DFT results

According to r²SCAN, trigonal Ta3Nb2VN6 (P3) (-1.2% equibiaxial strain in (0001)) has a cell parameter a of 5.109 angstrom, a length of lattice vector c of 5.762 angstrom, a mass per unit volume of 11.01 g cm⁻³, a mean nearest-neighbour (NN) spacing of 2.054 angstrom, a shortest Nb nearest-neighbour distance of 2.026 angstrom and a distance from Nb to its farthest first-shell neighbor of 2.139 angstrom.
At the GGA-PBEsol level, hexagonal Fe3TlTe3 (P63/m) ([0001] axis strained uniaxially by -1%) shows a cell parameter a of 9.215 angstrom, a length of lattice vector c of 4.105 angstrom, a mass per unit volume of 8.303 g cm⁻³, a mean nearest-neighbour (NN) spacing of 2.668 angstrom, a shortest Tl nearest-neighbour distance of 3.389 angstrom and a distance from Tl to its farthest first-shell neighbor of 3.462 angstrom. As measured, unstrained Fe3TlTe3 (P63/m) has a = 9.35, c = 4.223 Å (diffraction).
At the GGA-PBEsol level, Ta2NS (Amm2) shows a cell parameter a of 5.936 angstrom, a unit-cell parameter b of 9.160 angstrom, a length of lattice vector c of 6.074 angstrom, a mass per unit volume of 12.31 g cm⁻³, a mean nearest-neighbour (NN) spacing of 2.160 angstrom and a shortest N nearest-neighbour distance of 1.978 angstrom.
At the GGA-PBE level, cubic Ba2ZrTiO6 (Fm-3m) shows a cell parameter a of 8.261 angstrom, a mass per unit volume of 6.006 g cm⁻³, a mean nearest-neighbour (NN) spacing of 2.202 angstrom, a shortest Ti nearest-neighbour distance of 2.008 angstrom and a distance from Ti to its farthest first-shell neighbor of 2.008 angstrom.
At the r²SCAN level, orthorhombic B5P2As2Sb (Imm2) shows a cell parameter a of 3.374 angstrom, a unit-cell parameter b of 3.376 angstrom, a length of lattice vector c of 23.99 angstrom, a mass per unit volume of 4.710 g cm⁻³ and a mean nearest-neighbour (NN) spacing of 2.048 angstrom.
At the GGA-PBEsol level, trigonal TiNb2MoN4 (P-3m1) shows a cell parameter a of 2.896 angstrom, a length of lattice vector c of 11.19 angstrom, a mass per unit volume of 7.875 g cm⁻³, a mean nearest-neighbour (NN) spacing of 2.175 angstrom, a shortest Nb nearest-neighbour distance of 2.190 angstrom and a distance from Nb to its farthest first-shell neighbor of 2.193 angstrom.
According to GGA-PBE, rhombohedral Mg2Ni3P (R-3m) ([0001] axis strained uniaxially by +1%) has a cell parameter a of 4.976 angstrom, a length of lattice vector c of 10.96 angstrom, a mass per unit volume of 5.419 g cm⁻³, a mean nearest-neighbour (NN) spacing of 2.446 angstrom, a shortest P nearest-neighbour distance of 2.324 angstrom and a distance from P to its farthest first-shell neighbor of 2.324 angstrom. In experiments on unstrained Mg2Ni3P (R-3m), a = 4.971, c = 10.961 Å (X-ray diffraction).
At the GGA-PBE level, orthorhombic IrMoO5 (Amm2) (-1.5% equibiaxial strain in (001)) shows a cell parameter a of 3.727 angstrom, a unit-cell parameter b of 3.885 angstrom, a length of lattice vector c of 12.55 angstrom, a mass per unit volume of 6.727 g cm⁻³, a mean nearest-neighbour (NN) spacing of 1.879 angstrom and a shortest O nearest-neighbour distance of 1.784 angstrom.
At the rev-vdW-DF2 level, epsilon-GaTe (P-6m2) shows a cell parameter a of 4.107 angstrom, a length of lattice vector c of 16.79 angstrom, a mass per unit volume of 5.345 g cm⁻³, a mean nearest-neighbour (NN) spacing of 2.572 angstrom and a shortest interatomic distance involving Ga of 2.450 angstrom. Measurements on GaTe (monoclinic, C2/m) find a density of 5.44 g/cm³.
At the r²SCAN level, orthorhombic PbHfO3 (Amm2) (+2.4% equibiaxial strain in (100)) shows a cell parameter a of 4.046 angstrom, a unit-cell parameter b of 5.968 angstrom, a length of lattice vector c of 6.067 angstrom, a mass per unit volume of 9.832 g cm⁻³, a mean nearest-neighbour (NN) spacing of 2.098 angstrom and a shortest O nearest-neighbour distance of 2.022 angstrom.
At the GGA-PBEsol level, monoclinic SiC (Cm) ([010] axis strained uniaxially by +1.6%) shows a cell parameter a of 10.80 angstrom, a unit-cell parameter b of 2.950 angstrom, a length of lattice vector c of 5.575 angstrom, a mass per unit volume of 3.051 g cm⁻³, a mean nearest-neighbour (NN) spacing of 1.726 angstrom and a shortest Si nearest-neighbour distance of 1.841 angstrom. In experiments on unstrained SiC (6H, P63mc), the density is 3.217 g/cm³ (X-ray).
At the GGA-PBE level, zircon-type TmVO4 shows a cell parameter a of 7.156 angstrom, a length of lattice vector c of 6.288 angstrom, a mass per unit volume of 5.856 g cm⁻³, a mean nearest-neighbour (NN) spacing of 1.819 angstrom, a shortest O nearest-neighbour distance of 1.723 angstrom and a distance from O to its farthest first-shell neighbor of 1.723 angstrom. As measured, it has a = 7.071, c = 6.263 Å (zircon).
According to GGA-PBEsol, tetragonal HfTiNbN3 (I4mm) (+1.5% equibiaxial strain in (110)) has a cell parameter a of 3.107 angstrom, a length of lattice vector c of 13.37 angstrom, a mass per unit volume of 9.298 g cm⁻³, a mean nearest-neighbour (NN) spacing of 2.140 angstrom, a shortest Ti nearest-neighbour distance of 2.125 angstrom and a distance from Ti to its farthest first-shell neighbor of 2.340 angstrom.
At the LDA level, trigonal In6N2As3Sb (P3m1) ([11-20] axis strained uniaxially by -2%) shows a cell parameter a of 4.037 angstrom, a length of lattice vector c of 20.44 angstrom, a mass per unit volume of 6.218 g cm⁻³, a mean nearest-neighbour (NN) spacing of 2.386 angstrom, a shortest In nearest-neighbour distance of 2.120 angstrom and a distance from In to its farthest first-shell neighbor of 2.619 angstrom.
According to GGA-PBE, trigonal Ru5Rh (P-3m1) (+2.4% equibiaxial strain in (0001)) has a cell parameter a of 2.788 angstrom, a length of lattice vector c of 25.44 angstrom, a mass per unit volume of 11.79 g cm⁻³, a mean nearest-neighbour (NN) spacing of 2.648 angstrom, a shortest Rh nearest-neighbour distance of 2.690 angstrom and a distance from Rh to its farthest first-shell neighbor of 2.788 angstrom.
At the GGA-PBEsol level, tetragonal W3MoO12 (P4) shows a cell parameter a of 5.239 angstrom, a length of lattice vector c of 7.882 angstrom, a mass per unit volume of 6.443 g cm⁻³, a mean nearest-neighbour (NN) spacing of 1.827 angstrom, a shortest O nearest-neighbour distance of 1.734 angstrom and a distance from O to its farthest first-shell neighbor of 1.904 angstrom.
According to GGA-PBE, SnGe (Fmmm) (+1.5% biaxial strain in the (001) plane) has a cell parameter a of 5.565 angstrom, a unit-cell parameter b of 6.193 angstrom, a length of lattice vector c of 11.38 angstrom, a mass per unit volume of 6.481 g cm⁻³, a mean nearest-neighbour (NN) spacing of 2.751 angstrom and a shortest Sn nearest-neighbour distance of 2.869 angstrom.
At the GGA-PBE level, tetragonal YTaO4 (P-4m2) shows a cell parameter a of 3.584 angstrom, a length of lattice vector c of 5.434 angstrom, a mass per unit volume of 7.940 g cm⁻³ and a mean nearest-neighbour (NN) spacing of 2.100 angstrom. Experimentally, YTaO4 (phase not stated) has a density of 7.5 g/cm³ (Nb-activated phosphor).
According to GGA-PBE, NaSc2AuO4 (C2/m) (-0.8% uniaxial strain along [100]) has a cell parameter a of 12.61 angstrom, a unit-cell parameter b of 3.264 angstrom, a length of lattice vector c of 5.614 angstrom, a mass per unit volume of 5.424 g cm⁻³, a mean nearest-neighbour (NN) spacing of 2.074 angstrom and a shortest Sc nearest-neighbour distance of 2.088 angstrom.
At the GGA-PBEsol level, C40 VSi2 shows a cell parameter a of 4.523 angstrom, a length of lattice vector c of 6.316 angstrom, a mass per unit volume of 4.768 g cm⁻³ and a mean nearest-neighbour (NN) spacing of 2.470 angstrom. In the lab, VSi2 (P6222) shows a = 4.571, c = 6.372 Å and a density of 4.7 g/cm³ (hexagonal).
At the GGA-PBEsol level, tetragonal BaCdAsF (P4/nmm) shows a cell parameter a of 4.379 angstrom, a length of lattice vector c of 9.411 angstrom, a mass per unit volume of 6.326 g cm⁻³, a mean nearest-neighbour (NN) spacing of 2.698 angstrom, a shortest Ba nearest-neighbour distance of 2.629 angstrom and a distance from Ba to its farthest first-shell neighbor of 2.629 angstrom. When BaCdAsF (P4/nmm) is measured, a = 4.401 Å (powder).
At the GGA-PBE level, orthorhombic WMoCu3Al3 (Pmm2) ([100] axis strained uniaxially by -1.6%) shows a cell parameter a of 3.641 angstrom, a unit-cell parameter b of 3.741 angstrom, a length of lattice vector c of 8.256 angstrom, a mass per unit volume of 8.142 g cm⁻³, a mean nearest-neighbour (NN) spacing of 2.610 angstrom and a shortest Al nearest-neighbour distance of 2.610 angstrom.
At the GGA-PBEsol level, InGaAl2N4 (I-4) shows a cell parameter a of 4.564 angstrom, a length of lattice vector c of 9.056 angstrom, a mass per unit volume of 5.186 g cm⁻³, a mean nearest-neighbour (NN) spacing of 1.934 angstrom, a shortest In nearest-neighbour distance of 2.132 angstrom and a distance from In to its farthest first-shell neighbor of 2.132 angstrom.
According to GGA-PBEsol, HfMoSi (Pnma) has a cell parameter a of 6.902 angstrom, a unit-cell parameter b of 3.455 angstrom, a length of lattice vector c of 8.136 angstrom, a mass per unit volume of 10.36 g cm⁻³ and a mean nearest-neighbour (NN) spacing of 2.566 angstrom.
At the r²SCAN level, monoclinic Ti4GeSi7 (C2) ([001] axis strained uniaxially by +3%) shows a cell parameter a of 8.502 angstrom, a unit-cell parameter b of 8.279 angstrom, a length of lattice vector c of 4.954 angstrom, a mass per unit volume of 4.388 g cm⁻³, a mean nearest-neighbour (NN) spacing of 2.537 angstrom and a shortest Si nearest-neighbour distance of 2.504 angstrom.
According to GGA-PBE, hexagonal Tb3Mn8In4 (P63mc) has a cell parameter a of 9.243 angstrom and a length of lattice vector c of 7.743 angstrom.
At the GGA-PBE level, chalcopyrite CuGaS2 (I-42d) (started as I-42d) shows a cell parameter a of 5.373 angstrom, a length of lattice vector c of 10.64 angstrom, a mass per unit volume of 4.270 g cm⁻³, a mean nearest-neighbour (NN) spacing of 2.316 angstrom and a shortest interatomic distance involving Cu of 2.314 angstrom. When CuGaS2 (I-42d) is measured, a = 5.36, c = 10.49 Å (tetragonal) and the density is 4.35 g/cm³ (chalcopyrite).
According to GGA-PBEsol, hexagonal Fe2SbTe (P-6m2) ([0001] axis strained uniaxially by -0.8%) has a cell parameter a of 3.978 angstrom, a length of lattice vector c of 4.897 angstrom, a mass per unit volume of 8.933 g cm⁻³, a mean nearest-neighbour (NN) spacing of 2.523 angstrom, a shortest Sb nearest-neighbour distance of 2.604 angstrom and a distance from Sb to its farthest first-shell neighbor of 2.604 angstrom.
At the PBE+U level, orthorhombic Sr2CuFe2O5 (Immm) shows a cell parameter a of 3.400 angstrom, a unit-cell parameter b of 4.246 angstrom and a length of lattice vector c of 18.50 angstrom.
At the GGA-PBEsol level, Na6BiSbO8 (P2) shows a cell parameter a of 5.568 angstrom, a unit-cell parameter b of 6.657 angstrom, a length of lattice vector c of 5.838 angstrom, a mass per unit volume of 4.864 g cm⁻³, a mean nearest-neighbour (NN) spacing of 2.143 angstrom and a lattice parameter β (conventional cell) of 109.7 deg.
At the GGA-PBEsol level, monoclinic GeSiO4 (C2) (-3% equibiaxial strain in (001)) shows a cell parameter a of 4.832 angstrom, a unit-cell parameter b of 8.622 angstrom, a length of lattice vector c of 8.523 angstrom, a mass per unit volume of 3.082 g cm⁻³, a mean nearest-neighbour (NN) spacing of 1.648 angstrom and a shortest Si nearest-neighbour distance of 1.609 angstrom.
According to GGA-PBE, rhombohedral BePdF6 (R-3) (-2.4% equibiaxial strain in (0001)) has a cell parameter a of 4.699 angstrom, a length of lattice vector c of 12.93 angstrom, a mass per unit volume of 4.625 g cm⁻³, a mean nearest-neighbour (NN) spacing of 1.786 angstrom, a shortest Be nearest-neighbour distance of 1.763 angstrom and a distance from Be to its farthest first-shell neighbor of 1.763 angstrom.